Computed values

formula  space group  system  experimental value  functional  remark  result
La8Cu2Ag  C2/m, No. 12  biaxially strained by -0.8% in the (010) plane  -  PET-OMat-S (machine-learned potential)  -  cell volume per atom 30.6 A^3/atom
Co3Pt2PdNi6  Pmm2, No. 25  -  -  SevenNet-l3i5 (machine-learned potential)  -  cell volume per atom 12.2 A^3/atom
Ti3NbAl8  Cm, No. 8  -  -  r²SCAN  -  electronic DOS in a window of about ±0.4 eV centered on the Fermi energy 0.405 states/eV per atom
ScZr2Au3Al3  Amm2, No. 38  +2% (001) biaxial strain, out-of-plane dimension fixed  -  HSE06  -  electronic DOS in a window of about ±0.2 eV centered on the Fermi energy 0.333 states/eV per atom; energy relative to the unstrained structure 13.44 meV atom⁻¹; average of the two in-plane principal stresses (tension taken as positive) 5.534 GPa
L12 PuAl3  -  -  -  MACE-MPA-0 (machine-learned potential)  -  cell volume per atom 19.5 A^3/atom
NbW3Se6Te2  P-6m2, No. 187  uniaxial strain ∥ [1-100]: +0.8%  -  HSE06+D3(BJ)  -  electronic DOS in a window of about ±0.4 eV centered on the Fermi energy 0.203 states/eV per atom
ordered In0.25Ga0.75P  P3m1, No. 156  biaxially strained by -2% in the (10-10) plane  -  r²SCAN+rVV10  -  cell parameter along the c axis 12.68 Å; density ρ 4.475 g/cm3; mean nearest-neighbor separation 2.347 Å; shortest In–neighbor distance in the first coordination shell 2.451 Å; distance from indium to the furthest atom in its first coordination sphere 2.502 Å; out-of-plane strain ε⊥ for the (10-10) orientation 1.265 %
C2N4O4Se3  C2/c, No. 15  cell parameters taken from C2N4O4S3  -  r²SCAN+D3(BJ)  -  directionally averaged hole effective mass (harmonic mean) 2.787 m_e
ordered BaLaCuSe1.5S1.5  Pm, No. 6  -  -  HSE06  -  cell volume per atom 27.9 A^3/atom
BiAlPAs  Cm  -  -  M06  -  theoretical energy band gap 1.03 eV
Hf2Ge  I4/mcm  +1.6% biaxial strain in the (110) plane  -  LDA  -  cell volume per atom 18.7 A^3/atom
Sn4HgSeTe4  I4mm, No. 107  -  -  r²SCAN+rVV10  -  electronic DOS in a window of about ±0.2 eV centered on the Fermi energy 0.256 states/eV per atom
ZnAg2SnS4  I222, No. 23  -  -  r²SCAN  -  theoretical energy band gap 1.26 eV
MoTiSiC3  P3m1, No. 156  -  -  PET-OMat-S (machine-learned potential)  -  lowest zone-center optical phonon frequency (negative if imaginary) 86.30 cm⁻¹
CdSc4Sb4Se  R3m, No. 160  -  -  mBEEF  -  directionally averaged hole effective mass (harmonic mean) 1.815 m_e
MgTaAu6  P4/mmm, No. 123  biaxially strained by +2.4% in the (100) plane  -  r²SCAN  -  electronic DOS in a window of about ±0.2 eV centered on the Fermi energy 0.505 states/eV per atom; energy relative to the unstrained structure 3.074 meV atom⁻¹; average of the two in-plane principal stresses (tension taken as positive) 1.597 GPa
WNi7  Fm-3m  -  -  PBEsol  doubtful  lowest zone-center optical phonon frequency (negative if imaginary) 96.85 cm⁻¹
scandium sesquioxide (Sc2O3)  C2/m, No. 12  -  Sc2O3 (Ia-3): band gap = 6.0 eV (approximate)  PBEsol  -  theoretical lowest direct band-gap energy E_dir 3.899 eV
LiZrRhSn  F-43m, No. 216  -  -  M06-SX  -  theoretical lowest direct band-gap energy E_dir 2.513 eV
perovskite KZnF3  Pm-3m  +2.4% biaxial strain in the (110) plane, other dimensions held  unstrained KZnF3 (Pm-3m): electronic permittivity = 2.17 (single crystal, infrared reflectivity at room temperature), refractive index = 1.53 (at 589 nm)  PBEsol  -  lowest zone-center optical phonon frequency (negative if imaginary) 96.04 cm⁻¹; ε∞ (isotropic average) 2.393; long-wavelength refractive index n∞ averaged over polarisation directions 1.547
ordered Ta0.5Nb0.5WCo4  P3m1, No. 156  uniaxial strain ∥ [1-100]: -3%  -  HSE06  -  cell volume per atom 11.8 A^3/atom
NbIr2  C2/m, No. 12  cell parameters taken from CrIr2  -  PBEsol  -  electronic DOS in a window of about ±0.2 eV centered on the Fermi energy 0.827 states/eV per atom; Hill shear modulus 207.3 GPa; VRH-averaged elastic modulus E 552.7 GPa; Poisson's ratio (Hill) 0.333; longitudinal acoustic velocity (polycrystalline average) 6.416 km s⁻¹; transverse acoustic velocity vT in polycrystalline form 3.209 km s⁻¹
Al4NP2As  Pmm2, No. 25  -  -  HSE06  doubtful  theoretical lowest direct band-gap energy E_dir 0.517 eV
AsS2  C2/m, No. 12  uniaxial strain ∥ [010]: +1%  -  HSE06+D3  -  a-axis lattice constant 12.31 Å; lattice constant b 3.710 Å; cell parameter along the c axis 6.797 Å; density ρ 3.265 g/cm3; mean nearest-neighbor separation 2.161 Å; shortest S–neighbor distance in the first coordination shell 2.050 Å
CdHfN2  P3m1, No. 156  -  -  LDA  -  cell volume per atom 13.1 A^3/atom
Cr2NiAu  P4/mmm, No. 123  uniaxial strain ∥ [110]: -1.2%  -  r²SCAN  -  electronic DOS in a window of about ±0.4 eV centered on the Fermi energy 1.196 states/eV per atom; maximum site-projected spin moment 3.375 μ_B; energy relative to the unstrained structure 1.236 meV atom⁻¹; σ_uniaxial (tensile > 0) -2.012 GPa
ordered CsLaS0.5Se1.5  P3m1, No. 156  -  -  PBEsol  -  me* 0.58 m_e
RbAuTeSe2  C2/c, No. 15  -  -  PET-OMat-S+D3(BJ) (machine-learned potential)  -  bulk modulus K 22 GPa
Co4Ni3Pt  P2/m  -  -  EAM (force field)  -  lowest zone-center optical phonon frequency (negative if imaginary) 69.96 cm⁻¹
AlBiO3  C2/m, No. 12  biaxially strained by +1% in the (001) plane  unstrained AlBiO3 (perovskite, R3c): density = 8.201 g/cm³ (from unit-cell volume)  r²SCAN  -  a-axis lattice constant 9.759 Å; lattice constant b 3.908 Å; cell parameter along the c axis 6.513 Å; density ρ 7.684 g/cm3; mean nearest-neighbor separation 1.935 Å; shortest Al–neighbor distance in the first coordination shell 1.870 Å
ScAgHfS4  Imma, No. 74  -  -  r²SCAN  -  cell volume per atom 21.8 A^3/atom
Ni2Cu  P-3m1, No. 164  -  -  LDA (VWN)  -  electronic DOS in a window of about ±0.2 eV centered on the Fermi energy 1.375 states/eV per atom; Fermi velocity averaged over the Fermi surface 2.434 10⁵ m/s; spin polarisation in the vicinity of the Fermi level -65.68 %; maximum site-projected spin moment 0.447 μ_B